{"formula": "NiPd", "case": "(110) film, about 8 Å thick ({100} on the underlying cubic axes)", "xc": "GGA-PBEsol", "work function φ [eV]": 5.09}
{"formula": "NbWO4", "sg": "Cmmm", "case": "(1 0 0) face, 7.0 Å film", "xc": "GGA-PBE", "work function φ [eV]": 5.12}
{"formula": "In", "case": "slab model of the (001) surface, about 7 Å thick", "xc": "GGA-PBEsol", "work function φ [eV]": 4.17}
{"formula": "HfMoP2", "sg": "Imm2", "case": "(0 1 0) face, 6.8 Å film", "xc": "GGA-PBE", "work function φ [eV]": 4.60}
{"formula": "GeSb2Te4", "sg": "R3m", "case": "sheet, 2 layers", "xc": "rev-vdW-DF2", "remark": "doubtful", "work function φ [eV]": 4.39}
{"formula": "HfZr2S6", "case": "neutral missing S atom (VS) (next to 1 Hf and 2 Zr) in a sheet, 27-atom cell", "xc": "GGA-PBE", "work function φ [eV]": 5.08}
{"formula": "L10 FePd", "sg": "P4/mmm", "case": "(1 1 0) face, 5.7 Å film", "xc": "GGA-PBE", "work function φ [eV]": 4.58}
{"formula": "Ta2VN3", "sg": "P-62m", "case": "(10-11) face, 7.2 Å film", "xc": "GGA-PBE", "work function φ [eV]": 3.88}
{"formula": "PbGe", "sg": "F-43m", "case": "(1 1 0) face, 9.1 Å film", "xc": "LDA", "work function φ [eV]": 4.44}
{"formula": "Au3CuIn2", "case": "slab model of the (110) surface, about 8 Å thick", "xc": "r²SCAN+SOC", "work function φ [eV]": 4.52}
{"formula": "Fe2PtPd", "sg": "Pmmm", "case": "(1 1 0) face, 4.3 Å film", "xc": "GGA-PBE", "work function φ [eV]": 4.85}
{"formula": "WC-type TaC", "sg": "P-6m2", "case": "(11-20) surface, 6.0 Å film", "experiment": "TaC (Fm-3m): work function = 4.38 eV", "xc": "GGA-PBEsol", "work function φ [eV]": 4.01}